Simulation summary

| formula | symmetry | system | method | remark | result | experiment |
|---|---|---|---|---|---|---|
| ZnGa2Se4 | P-42m | - | hybrid DFT (HSE06) | - | volumetric mass density 5.091 g/cm^3; average nearest-neighbour interatomic distance 2.438 Å; a 5.474 Å; c-axis lattice parameter 5.669 Å; average of the 3 shortest interatomic distances from the Se site 2.445 Å | ZnGa2Se4 (defect chalcopyrite, I-4): density = 5.21 g/cm³ (structure assignment uncertain) |
| PtSrZn₂ | R3̄m, #166 | - | DFT (PBEsol) | without LO-TO splitting | highest optical phonon frequency at Γ 193 cm⁻¹ | - |
| ZnP2 | I4122 | - | PBEsol on HSE06 bands + SOC | - | isotropically averaged electron mobility μ_e at 300 K 364.9 cm² V⁻¹ s⁻¹; electron mobility perpendicular to the c axis at 300 K 199.9 cm² V⁻¹ s⁻¹; μ_e,∥c (300 K) 694.8 cm² V⁻¹ s⁻¹; orientation-averaged mobility of holes at 300 K 540.0 cm² V⁻¹ s⁻¹; μ_h (⊥ c, 300 K) 459.4 cm² V⁻¹ s⁻¹; hole mobility μ_h along [001] at 300 K 701.0 cm² V⁻¹ s⁻¹ | ZnP2 (α, tetragonal, P41212): electron mobility = 1800 cm²/(V s); ZnP2 (β, monoclinic, P21/c): hole mobility = 20 cm²/(V s) |
| Cd₄S₃Se₂Zn | R3m, #160 | - | HSEsol | - | electron band mass 0.14 mₑ | - |
| Au₂LaP₂Sr | P3̄m1, #164 | -3.6% uniaxial strain along [11-20], other dimensions held | DFT (r2SCAN) | - | average nearest-neighbour interatomic distance 2.688 Å; shortest bond length from La to its first coordination sphere 3.166 Å; longest La bond length in the first coordination shell 3.292 Å | - |
| ordered AlAs₀.₈Sb₀.₂ | R3m, #160 | - | PET-OMAD-S (machine-learned potential) | - | stiffness matrix element C44 30.26 GPa; ν_VRH 0.273; empirically predicted hardness H_V 5.032 GPa; isotropic aggregate V_P 5.267 km s⁻¹; speed of sound (shear waves, polycrystal) 2.945 km s⁻¹; elastic-constant Debye temperature T_D 338.2 K | - |
| HfO₄W | Imm2, #44 | on the lattice of WTiO4 | SCAN+rVV10 | - | DOS within ~0.2 eV of E_F 0.240 states/eV per atom | - |
| Mo₄Pd | Fmmm, #69 | - | DFT (r2SCAN) | - | lowest zone-center optical phonon frequency (negative if imaginary) -69.03 cm⁻¹ | - |
| IrMo₄Pt₃ | Cmm2, #35 | - | OFR2 | - | DOS within ~0.2 eV of E_F 0.559 states/eV per atom | - |
| CdMgS₃Sn | P3m1, #156 | - | DFT (LDA) | - | formation energy -0.84 eV per atom | - |
| Au₇Cu | Fmmm, #69 | - | DFT (r2SCAN) | - | formation energy 0.00 eV per atom | - |
| AgSr₂ | Pnnm, #58 | at 4 GPa | DFT (r2SCAN) | - | a 7.088 Å; length of lattice vector b 7.495 Å; c-axis lattice parameter 4.181 Å; volumetric mass density 4.233 g/cm^3; average nearest-neighbour interatomic distance 3.055 Å; shortest bond length from Ag to its first coordination sphere 3.055 Å | - |
| V₂ZnZr₃ | P4/mmm, #123 | - | r2SCAN+D3(BJ)-ATM | not the ground state; doubtful | DOS within ~0.2 eV of E_F 1.476 states/eV per atom | - |
| AlN | F4̄3m, #216 | -1.5% biaxial strain in the (001) plane | mBEEF | - | E_strained − E_unstrained 4.850 meV atom⁻¹; average in-plane stress (tensile positive) -4.891 GPa | - |
| AuF₆Fe | R3̄, #148 | - | r2SCAN+rVV10 | - | electron band mass 2.43 mₑ | - |
| Sr8RuIr3 | Pm-3m | - | PBEsol+DMFT | - | largest long-lived d-shell local moment in the paramagnetic state 0.208 μ_B; largest equal-time local magnetic moment of any d shell 1.226 μ_B; quasi-particle mass in units of the bare band mass 1.077 | - |
| C₂SiTi₃ MAX phase | - | - | rev-vdW-DF2 | - | DOS within ~0.4 eV of E_F 0.312 states/eV per atom | - |
| O₃W | Pbcm, #57 | -1.5% uniaxial strain along [100] | WC | - | theoretical minimum direct energy gap 0.988 eV | unstrained O3W (P21/c): smallest direct gap = 3.5 eV (direct optical gap, photoelectrochemical) |
| B₄NbTa₂ | Immm, #71 | - | mBEEF | - | DOS within ~0.2 eV of E_F 0.270 states/eV per atom | - |
| C₂FeN₂S₂ | C2/m, #12 | - | rVV10 | not the ground state | DOS within ~0.4 eV of E_F 0.425 states/eV per atom; spin polarisation of the electronic states near the Fermi level -73.68 %; largest atomic spin magnetic moment 3.235 μ_B | ordered moment = 4.95 μB (for Fe, 10 K, neutron powder diffraction) |
| AsCa₄Cu₄Sb₃ | I4mm, #107 | - | hybrid DFT (HSE06) | - | average volume per atom 22.4 Å3/atom | - |
| ScNi2Si | P63/mmc | - | SCAN | - | DOS within ~0.2 eV of E_F 0.474 states/eV per atom | - |
| BaIn4Ge2Si | P4/mmm | - | DFT (PBEsol) | - | formation energy -0.11 eV per atom | - |
| AsAuSi | R3m, #160 | -3% uniaxial strain along [11-20] | DD-RSH-CAM | - | theoretical bandgap energy 0.95 eV | - |
| In4As2PSb | I-4 | - | DFT (PBEsol) | - | average volume per atom 28.9 Å3/atom | - |
| Cd₂Se₃Te₂Zn₃ | R3m, #160 | +0.5% biaxial strain in the (11-20) plane | HISS+SOC | - | theoretical bandgap energy 0.91 eV | - |
| AlRbTe₂ | C2/c, #15 | - | SevenNet-l3i5 (machine-learned potential) | - | formation energy -0.85 eV per atom | - |
| ordered Sn₀.₅Ge₀.₅As | Cm, #8 | - | rVV10 | - | average volume per atom 26.9 Å3/atom | - |
| PtGe2 | Pnnm | - | vdW-DF3-opt2 | - | average volume per atom 17.8 Å3/atom | volume = 17.39 Å³/atom (diffraction) |
| AsIS | P2₁/m, #11 | - | PBEsol+D3 | - | average volume per atom 27.7 Å3/atom | - |
| CdPbS₃Sn | P3m1, #156 | +1.5% biaxial strain in the (0001) plane, other dimensions held | hybrid DFT (HSE06) | - | theoretical minimum direct energy gap 1.024 eV; E_strained − E_unstrained 4.296 meV atom⁻¹; average in-plane stress (tensile positive) 1.824 GPa | - |
| AlCV₂ | R3̄m, #166 | - | PET-OMAD-S (machine-learned potential) | - | average volume per atom 11.8 Å3/atom | - |